Simulation summary

alpha-GeTe (R3m) | DFT (PBEsol) | volume per atom 26.2 Å3/atom [experimental value: GeTe (Fm-3m): volume 27.27 Å³/atom (diffraction)]
Ti2ZrN3 (P-3m1), +3% biaxial strain in the (10-10) plane | DFT (PBEsol) | volume per atom 10.5 Å3/atom
NbN (Fm-3m) | DFT (PBEsol) | volume per atom 10.7 Å3/atom [experimental value: volume 10.52 Å³/atom (diffraction)]
InCo2Sb (P21) | DFT (PBEsol) | volume per atom 15.1 Å3/atom
VGaRb4F12 (P-3m1), +1.5% uniaxial strain along [0001] | r²SCAN+D3(BJ) | volume per atom 16.2 Å3/atom
TiZnLa2O6 (R-3), -3% biaxial strain in the (0001) plane | DFT (PBEsol) | volume per atom 11.7 Å3/atom [experimental value: unstrained TiZnLa2O6 (P21/c): volume 12.33 Å³/atom (diffraction)]
Zr2Au (I4/mmm) | DFT-LDA | volume per atom 20.1 Å3/atom [experimental value: volume 20.52 Å³/atom (diffraction)]
PdAg2 (Immm), at 3 GPa | DFT (PBE) | volume per atom 16.5 Å3/atom
Ce2Cl3Br3 (Pm) | PET-OMat-S (machine-learned potential) | volume per atom 29.2 Å3/atom
InGaAlP3 (P3m1) | GFN1-xTB (tight binding) | volume per atom 23.2 Å3/atom
Li2PbZrSe4 (Pmm2) | DFT (PBE) | volume per atom 24.5 Å3/atom
AlGa2InSb4 (P1), P1 order with 56% unlike pairs | DFT (r2SCAN) | volume per atom 30.6 Å3/atom
NbAgO3 (Pm-3m) | MACE-MPA-0 (machine-learned potential) | volume per atom 13.1 Å3/atom [experimental value: NbAgO3 (Pbcm): volume 12.15 Å³/atom (292 K, diffraction)]
SnHfO3 (Pm-3m), at 3 GPa | DFT (PBEsol) | volume per atom 13.5 Å3/atom
Ru2CaSrO6 (P4/mmm), at 8 GPa | PET-OMat-S (machine-learned potential) | volume per atom 11.7 Å3/atom
CuFeY (Imma) | DFT (PBE) | volume per atom 16.5 Å3/atom
YSc2AlN4 (Cm), Cm order with 54% unlike pairs | DFT (PBEsol) | volume per atom 11.3 Å3/atom
CuPH4 (Cmmm), at 4 GPa | rev-vdW-DF2 | volume per atom 7.7 Å3/atom
Al2NP (R3m), -0.5% uniaxial strain along [1-100] | DFT-LDA | volume per atom 14.6 Å3/atom
InSc2N3 (P-3m1), +2% biaxial strain in the (10-10) plane | PET-OMAD-S (machine-learned potential) | volume per atom 11.9 Å3/atom
hexagonal Laves phase Cr2Ta, +1.2% biaxial strain in the (11-20) plane | DFT (PBE) | volume per atom 14.1 Å3/atom [experimental value: unstrained Cr2Ta (P63/mmc): volume 14.11 Å³/atom (diffraction)]
PbZrSn2O6 (P4/mmm) | DFT (PBE) | volume per atom 14.9 Å3/atom
Ag2Se (Fm-3m) | PBE+D3(BJ) | volume per atom 21.1 Å3/atom [experimental value: Ag2Se (P212121): volume 19.86 Å³/atom (290 K, diffraction)]
CsCl-type AlRu | DFT (r2SCAN) | volume per atom 13.3 Å3/atom [experimental value: volume 13.39 Å³/atom (diffraction)]